DFT results

## ordered Ba0.75Sr0.25C2 in C2, shear strain of +5.4% between the [100] and [010] directions
PBEsol results
remark: without LO-TO splitting
top zone-centre optical mode: 1866 cm^-1

## TiAgZn2 in Fm-3m
LDA results
remark: without LO-TO splitting
top zone-centre optical mode: 259 cm^-1

## TaPt2Cu in Pmmm
EAM (force field) results
remark: without LO-TO splitting
top zone-centre optical mode: 198 cm^-1

## CdHg2ZnTe4 in Pmm2
PBEsol results
remark: without LO-TO splitting
top zone-centre optical mode: 172 cm^-1

## CdZn6Te7 in R3m
r2SCAN results
remark: without LO-TO splitting
top zone-centre optical mode: 199 cm^-1

## Co2PtNi in I4/mmm, -2% biaxial strain parallel to (100)
r2SCAN results
remark: without LO-TO splitting
top zone-centre optical mode: 259 cm^-1

## FeB-type TiSi in Pnma
r2SCAN results
remark: without LO-TO splitting
top zone-centre optical mode: 465 cm^-1

## W2AlGaS8 in Cm, shear strain of +4.5% between the [010] and [100] directions
PBEsol results
remark: without LO-TO splitting
top zone-centre optical mode: 438 cm^-1

## Al5P2As2Sb in Imm2
r2SCAN results
remark: without LO-TO splitting
top zone-centre optical mode: 435 cm^-1

## ZnNbF6 in P312, under 5 GPa
SevenNet-l3i5 (machine-learned potential) results
remark: without LO-TO splitting
top zone-centre optical mode: 601 cm^-1

## TiFe2Sn in Fm-3m, at the lattice parameters of TiRu2Sn
LDA results
remark: doubtful; without LO-TO splitting
top zone-centre optical mode: 210 cm^-1

## Ru3Si in Fm-3m, on the lattice of Fe3Si
PET-OMat-S (machine-learned potential) results
remark: without LO-TO splitting
top zone-centre optical mode: 394 cm^-1

## TaPd2 in Cmcm
HSE06 results
remark: doubtful; without LO-TO splitting
top zone-centre optical mode: 225 cm^-1

## Mo3PdSe8 in R-3
PBEsol results
remark: without LO-TO splitting
top zone-centre optical mode: 228 cm^-1

## Ti2W3 in R-3m, +2% biaxial strain parallel to (0001)
MACE-MPA-0 (machine-learned potential) results
remark: without LO-TO splitting
top zone-centre optical mode: 264 cm^-1

## CaRhNiSi2 in I-4m2
HSE06 results
remark: without LO-TO splitting
top zone-centre optical mode: 382 cm^-1

## Ge4AsP3 in I4mm
r2SCAN results
remark: without LO-TO splitting
top zone-centre optical mode: 334 cm^-1

## beta-WB in Cmcm, -2.4% uniaxial strain along [010]
PBEsol results
remark: without LO-TO splitting
top zone-centre optical mode: 646 cm^-1

## ordered AlP0.75As0.25 in R3m, -1% biaxial strain parallel to (0001)
PBEsol results
remark: without LO-TO splitting
top zone-centre optical mode: 459 cm^-1

## strontium oxide in P6_3/mmc
PBEsol results
remark: without LO-TO splitting
top zone-centre optical mode: 470 cm^-1
experimental value: SrO (Fm-3m): highest zone-centre phonon = 224.2 cm⁻¹ (TO mode)

## LaZrCo2Pb2 in P-3m1
HSEsol results
remark: without LO-TO splitting
top zone-centre optical mode: 231 cm^-1

## Pd7Zn in Fm-3m
PBEsol results
remark: without LO-TO splitting
top zone-centre optical mode: 248 cm^-1

## Ba6ZrTe3Se5 in Fmm2
PBEsol results
remark: without LO-TO splitting
top zone-centre optical mode: 172 cm^-1

## TaNb5S6 in P-31m, +1% biaxial strain parallel to (0001)
MACE-MPA-0 (machine-learned potential) results
remark: without LO-TO splitting
top zone-centre optical mode: 379 cm^-1